First-principles data

HSE12 run on rhombohedral Nb₃NiTa₂ [R-3m] finished: calculated bandgap energy = 0.0 eV
HSE06 run on orthorhombic N₂OTaY (110) surface [Pnma], film thickness 9.2 Å finished: calculated bandgap energy = 3.0 eV; vs experimental value: bulk N2OTaY (alloy, Pnma): band gap 2.1 eV (diffuse reflectance)